Simulation summary

Q: What does HSE06 give for tetragonal AcOBr (space group P4/nmm)?
A: The theoretical least direct gap is 5.46 eV.

Q: What does HSE06 give for lithium niobite (LiNbO$_{2}$)?
A: The theoretical least direct gap is 2.41 eV.

Q: What does HSE06 give for CdZnTi2O6 (space group R3)?
A: The theoretical least direct gap is 4.49 eV.

Q: What does HSE06 give for rhombohedral SrZr(BO$_{3}$)$_{2}$ (space group R$\bar{3}$)?
A: The theoretical least direct gap is 6.49 eV.

Task: estimate the HSE06 result for orthorhombic KH$_{2}$Cl$_{3}$ (space group Pmmn).
Answer: theoretical least direct gap 7.18 eV

Task: estimate the HSE06 result for monoclinic YSnSbO$_{6}$ (space group P2$_{1}$/c).
Answer: theoretical least direct gap 3.34 eV and density 6.31 g/cm³

Task: estimate the r2SCAN result for rhombohedral KAcS$_{2}$ (space group R$\bar{3}$m).
Answer: theoretical least direct gap 3.38 eV

Task: estimate the HSE06 result for tetragonal TlLaF$_{4}$ (space group P4/mmm).
Answer: theoretical least direct gap 5.41 eV

Q: What does HSE06 give for berlinite (AlPO$_{4}$)?
A: The theoretical least direct gap is 7.81 eV.

Task: estimate the HSE06 result for Ce2SbON (space group I-4m2).
Answer: theoretical least direct gap 0.30 eV

Q: What does HSE06 give for orthorhombic SrIrH$_{7}$ (space group Cmcm)?
A: The theoretical least direct gap is 3.76 eV.

Task: estimate the HSE06 result for tetragonal NaAgAl$_{2}$Cl$_{8}$ (space group I$\bar{4}$).
Answer: theoretical least direct gap 5.57 eV

Q: What does HSE06 give for CsIF (space group I4/mmm)?
A: The theoretical least direct gap is 2.94 eV.

Q: What does HSE06+D3 give for LaMg2I7 (space group Cmcm)?
A: The theoretical least direct gap is 2.78 eV, the theoretical band gap with spin-orbit coupling is 2.29 eV, the density is 5.15 g/cm³ and the energy above competing phases is 21 meV/atom.

Task: estimate the HSE06 result for tetragonal RbAlF$_{4}$ (space group P4/mmm).
Answer: theoretical least direct gap 9.92 eV

Task: estimate the HSE06 result for rhombohedral ordered InSe$_{0.75}$S$_{0.25}$ (space group R3m).
Answer: theoretical least direct gap 1.28 eV

Task: estimate the r2SCAN+rVV10 result for trigonal Cd$_{2}$InTe$_{2}$I$_{3}$ (space group P3m1).
Answer: theoretical least direct gap 1.05 eV

Q: What does HSE06 give for Mg2Mn3Se3S2 (space group I4/mmm)?
A: The theoretical least direct gap is 2.80 eV.

Q: What does HSE06 give for monoclinic K$_{3}$VO(CO$_{3}$)(O$_{2}$)$_{2}$ (space group Cm)?
A: The theoretical least direct gap is 4.24 eV.

Q: What does HSE06 give for rhombohedral NaTlS$_{2}$O$_{6}$ (space group R3m)?
A: The theoretical least direct gap is 5.79 eV.

Q: What does r2SCAN+rVV10 give for tetragonal CsCaICl$_{2}$ (space group I4/mcm)?
A: The theoretical least direct gap is 5.27 eV.

Q: What does HSE06 give for Ba3MgTe2F4 (space group I-4m2)?
A: The theoretical least direct gap is 3.24 eV.

Q: What does HSE06 give for orthorhombic IrICl$_{2}$ (space group Cmcm)?
A: The theoretical least direct gap is 0.74 eV.

Task: estimate the r2SCAN result for mullite-type Bi$_{2}$Ga$_{4}$O$_{9}$.
Answer: theoretical least direct gap 3.46 eV
Measurements on Bi2Ga4O9 (Pbam) find a band gap of 2.75 eV (powder).

Task: estimate the HSE06 result for cubic La$_{3}$BiO$_{4}$F$_{4}$ (space group P$\bar{4}$3m).
Answer: theoretical least direct gap 4.89 eV and theoretical band gap with spin-orbit coupling 3.57 eV

Task: estimate the HSE06 result for tetragonal Ba$_{2}$SeCl$_{2}$ (space group I4/mmm).
Answer: theoretical least direct gap 2.46 eV

Task: estimate the HSE06 result for orthorhombic Rb$_{2}$Sn$_{2}$S$_{5}$ (space group Cmcm).
Answer: theoretical least direct gap 3.20 eV

Q: What does HSE06 give for tetragonal Li$_{2}$FeGaTe$_{4}$ (space group P$\bar{4}$m2)?
A: The theoretical least direct gap is 1.47 eV.

Task: estimate the r2SCAN result for orthorhombic ZnGeO$_{3}$ (space group Pmma).
Answer: theoretical least direct gap 1.66 eV

Task: estimate the HSE06 result for monoclinic Zn$_{4}$Sb$_{2}$S$_{7}$ (space group Cm).
Answer: theoretical least direct gap 2.33 eV and theoretical band gap with spin-orbit coupling 2.19 eV

Task: estimate the HSE06 result for Cs2Pt (space group P63/mmc).
Answer: theoretical least direct gap 2.59 eV

Task: estimate the r2SCAN+rVV10 result for tetragonal KTl$_{4}$S$_{2}$I (space group I4/mcm).
Answer: theoretical least direct gap 0.78 eV